Mg/Si co-substituted wurtzite Al$_{0.75}$Sc$_{0.25}$N with cation-site fractions of 4.17% Mg and 4.17% Si, cell and ions relaxed to zero stress, single Al$_{32}$Sc$_{12}$Si$_{2}$Mg$_{2}$N$_{48}$ SQS cell by r2SCAN+rVV10 (remark: not checked against measurements) → lattice constant a 3.224 Å, lattice constant c 4.996 Å
rutile TiO2 with 4 Te for Ti in 8 formula units, one quasi-random cell, stress-free, space group P1, the ideal rutile cell's axes a ≤ b by PBEsol (remark: not checked against measurements; functionals give different forms of the rutile cell) → lattice constant a 4.822 Å, lattice constant b 4.861 Å, lattice constant c 3.247 Å, volume per formula unit 37.97 Å³, largest deviation of a cell angle from 90° 2.6 degrees
wz-ZnO with a cation-site Be concentration of 8.33%, cell and ions relaxed to zero stress, single Zn$_{44}$Be$_{4}$O$_{48}$ SQS cell by PBEsol (remark: not checked against measurements) → lattice constant a 3.182 Å, lattice constant c 5.139 Å
InTe-II by RPBE (remark: without dispersion, so weakly bound layers or chains may lie too far apart) → lattice constant a 6.375 Å; vs observed: a = 6.154 Å
layered hexagonal (held flat) AlN with Gd on 25% of the cation sites, stress-free, one quasi-random Al36Gd12N48 cell by LDA (remark: not checked against measurements) → lattice constant a 3.444 Å, lattice constant c 4.468 Å
orthorhombic Sn$_{5}$Sr$_{3}$ (Cmcm, no. 63), cell setting with b < a < c by r2SCAN → lattice constant a 10.731 Å, lattice constant b 8.675 Å, lattice constant c 10.922 Å; vs observed: a = 10.644, b = 8.588, c = 10.895 Å (structure refinement, on the paper's own axes)
perovskite SrTiO3 with 1 Ga for Ti and 1 Ta for Ti in 4 formula units, lowest arrangement found, stress-free, space group P4, pseudocubic axes a ≤ b ≤ c by r2SCAN+rVV10 (remark: not checked against measurements) → lattice constant a 3.897 Å, lattice constant b 3.897 Å, lattice constant c 3.953 Å, volume per formula unit 60.02 Å³, mean bond angle at the anions that join octahedra 172.2 degrees
polar orthorhombic Hf$_{0.5}$Zr$_{0.5}$O$_{2}$ (space group 29) with cation-site Sb at 18.8% and compensating O vacancies on 4.69% of the O sublattice, cell and ions relaxed to zero stress, single Hf$_{13}$Zr$_{13}$Sb$_{6}$O$_{61}$ SQS cell by HSE06 (remark: not checked against measurements) → lattice constant a 5.344 Å, lattice constant b 5.093 Å, lattice constant c 5.135 Å
Y-doped layered hexagonal GaN (8.33% of cation sites, layers held flat), in-plane lattice fixed to that of wurtzite (0001) at -2% biaxial strain, one Ga$_{44}$Y$_{4}$N$_{48}$ special quasirandom structure by PBEsol (remark: not checked against measurements) → lattice constant a 3.171 Å, lattice constant c 5.617 Å
ullmannite (NiSSb) by r2SCAN → lattice constant a 5.934 Å; vs observed: a = 5.88 Å (NiSSb type)
tetragonal HfSiV (P4/nmm, no. 129) by r2SCAN → lattice constant a 3.645 Å, lattice constant c 7.148 Å; vs observed: a = 3.662, c = 7.135 Å (PbFCl type)
polar orthorhombic Hf$_{0.75}$Zr$_{0.25}$O$_{2}$ (space group 29) with cation-site Ba at 3.12% and compensating O vacancies on 1.56% of the O sublattice, cell and ions relaxed to zero stress, single Hf$_{23}$Zr$_{8}$BaO$_{63}$ SQS cell by PBEsol (remark: not checked against measurements) → lattice constant a 5.256 Å, lattice constant b 5.028 Å, lattice constant c 5.076 Å
wz-Ga$_{0.75}$Sc$_{0.25}$N with a cation-site Gd concentration of 2.08%, cell and ions relaxed to zero stress, single Ga$_{35}$Sc$_{12}$GdN$_{48}$ SQS cell by PBEsol (remark: not checked against measurements) → lattice constant a 3.281 Å, lattice constant c 5.208 Å
wurtzite AlN with B on 16.7% of the cation sites, (0001) film at +1% biaxial strain, one quasi-random Al40B8N48 cell by r2SCAN (remark: not checked against measurements) → lattice constant a 3.052 Å, lattice constant c 4.820 Å
zinc-blende-type Ga$_{0.75}$Sc$_{0.25}$N alloyed with In at a cation fraction of 8.33%, cell and ions relaxed to zero stress, single Ga$_{32}$Sc$_{12}$In$_{4}$N$_{48}$ SQS cell by r2SCAN (remark: not checked against measurements) → lattice constant a 4.633 Å
wz-Al$_{0.67}$Sc$_{0.33}$N with a cation-site B concentration of 8.33%, (0001) film, -1% biaxial strain, one Al$_{28}$Sc$_{16}$B$_{4}$N$_{48}$ SQS by r2SCAN (remark: not checked against measurements) → lattice constant a 3.215 Å, lattice constant c 5.000 Å